{"formula": "GaHg2Ni3", "sg": "P4/mmm, #123", "xc": "MACE-MPA-0 (machine-learned potential)", "remark": "without LO-TO splitting", "maximum zone-center phonon frequency (no LO-TO splitting) [cm⁻¹]": 184}
{"formula": "NiRu", "sg": "P4/mmm, #123", "xc": "DFT-r2SCAN", "remark": "without LO-TO splitting", "maximum zone-center phonon frequency (no LO-TO splitting) [cm⁻¹]": 237}
{"formula": "CuAu-ordered AlGaN2", "sg": "P-4m2, #115", "case": "-0.5% (110) biaxial strain", "xc": "DFT-PBE", "remark": "without LO-TO splitting", "maximum zone-center phonon frequency (no LO-TO splitting) [cm⁻¹]": 674}
{"formula": "WC-type tantalum nitride", "case": "uniaxial [1-100] strain of +2.4%, laterally clamped", "xc": "DFT-PBEsol", "remark": "without LO-TO splitting", "maximum zone-center phonon frequency (no LO-TO splitting) [cm⁻¹]": 531}
{"formula": "HgCd2Te3", "sg": "I-4m2, #119", "xc": "WC", "remark": "without LO-TO splitting", "maximum zone-center phonon frequency (no LO-TO splitting) [cm⁻¹]": 161}
{"formula": "GaIn2Li4Sb", "sg": "R-3m, #166", "xc": "MACE-MPA-0 (machine-learned potential)", "remark": "without LO-TO splitting", "maximum zone-center phonon frequency (no LO-TO splitting) [cm⁻¹]": 306}
{"formula": "indium phosphide (InP)", "case": "+1% (001) biaxial strain", "xc": "DFT-PBEsol", "remark": "without LO-TO splitting", "maximum zone-center phonon frequency (no LO-TO splitting) [cm⁻¹]": 296, "measured": "unstrained InP (zinc blende, F-43m): highest zone-centre phonon = 305 cm⁻¹ (single crystal, 300 K, Raman scattering)"}
{"formula": "CaF2", "sg": "P42/mnm", "xc": "DFT-PBEsol", "remark": "without LO-TO splitting", "maximum zone-center phonon frequency (no LO-TO splitting) [cm⁻¹]": 427, "measured": "CaF2 (fluorite, Fm-3m): highest zone-centre phonon = 323 cm⁻¹ (single crystal, 300 K, Raman spectroscopy)"}
{"formula": "SnSi5", "sg": "P3m1, #156", "xc": "GFN1-xTB (tight binding)", "remark": "without LO-TO splitting", "maximum zone-center phonon frequency (no LO-TO splitting) [cm⁻¹]": 467}
{"formula": "tin nitride (Sn3N4)", "sg": "I-43d, #220", "xc": "DFT-PBEsol", "remark": "without LO-TO splitting", "maximum zone-center phonon frequency (no LO-TO splitting) [cm⁻¹]": 698}
{"formula": "Zr2Sr2As3Cl3", "sg": "Amm2, #38", "xc": "PET-OMAD-S (machine-learned potential)", "remark": "without LO-TO splitting", "maximum zone-center phonon frequency (no LO-TO splitting) [cm⁻¹]": 295}
{"formula": "SbMoN", "sg": "P4/nmm, #129", "xc": "MACE-MPA-0 (machine-learned potential)", "remark": "without LO-TO splitting", "maximum zone-center phonon frequency (no LO-TO splitting) [cm⁻¹]": 471}
{"formula": "SrSnMoO6", "sg": "P312", "case": "on the lattice of CaSnMoO6", "xc": "DFT-PBEsol", "remark": "without LO-TO splitting", "maximum zone-center phonon frequency (no LO-TO splitting) [cm⁻¹]": 761}
{"formula": "Mg2SSe", "sg": "P4/mmm", "case": "+1.5% uniaxial strain along [110]", "xc": "DFT-PBE", "remark": "without LO-TO splitting", "maximum zone-center phonon frequency (no LO-TO splitting) [cm⁻¹]": 268}
{"formula": "GaIn5P6", "sg": "P31m, #157", "xc": "DFT-PBE", "remark": "without LO-TO splitting", "maximum zone-center phonon frequency (no LO-TO splitting) [cm⁻¹]": 332}
{"formula": "hcp Cd", "sg": "P63/mmc", "case": "-1% biaxial strain in the (0001) plane", "xc": "DFT-PBE", "remark": "without LO-TO splitting", "maximum zone-center phonon frequency (no LO-TO splitting) [cm⁻¹]": 94}
{"formula": "cubic strontium hafnate", "sg": "Pm-3m, #221", "xc": "CHGNet 0.3.0 (machine-learned potential)", "remark": "without LO-TO splitting", "maximum zone-center phonon frequency (no LO-TO splitting) [cm⁻¹]": 551}
{"formula": "YLiTe2", "sg": "R-3m, #166", "case": "in the unit cell of LiSbTe2", "xc": "DFT-PBEsol", "remark": "without LO-TO splitting", "maximum zone-center phonon frequency (no LO-TO splitting) [cm⁻¹]": 225}
{"formula": "Ga3Al3As5Sb", "sg": "P3m1", "case": "+1% biaxial strain in the (0001) plane", "xc": "DFT-PBEsol", "remark": "without LO-TO splitting", "maximum zone-center phonon frequency (no LO-TO splitting) [cm⁻¹]": 366}
{"formula": "TiPtSi", "sg": "F-43m", "case": "-0.5% uniaxial strain along [001]", "xc": "DFT-PBE", "remark": "without LO-TO splitting", "maximum zone-center phonon frequency (no LO-TO splitting) [cm⁻¹]": 286}
{"formula": "rock-salt lead selenide", "xc": "PET-OMat-S (machine-learned potential)", "remark": "without LO-TO splitting", "maximum zone-center phonon frequency (no LO-TO splitting) [cm⁻¹]": 26, "measured": "zone-centre TO phonon = 5.4 meV (far-infrared reflection)"}
{"formula": "rhenium ditelluride (ReTe2)", "case": "free-standing 2D crystal", "xc": "AM05", "remark": "without LO-TO splitting", "maximum zone-center phonon frequency (no LO-TO splitting) [cm⁻¹]": 218}
{"formula": "C15 Al2Sc", "xc": "PET-OMat-S (machine-learned potential)", "remark": "without LO-TO splitting", "maximum zone-center phonon frequency (no LO-TO splitting) [cm⁻¹]": 461}
{"formula": "Li2O", "sg": "Pn-3m", "xc": "WC", "remark": "without LO-TO splitting", "maximum zone-center phonon frequency (no LO-TO splitting) [cm⁻¹]": 734, "measured": "Li2O (antifluorite, Fm-3m): highest zone-centre phonon = 520 cm⁻¹ (powder, Raman spectroscopy)"}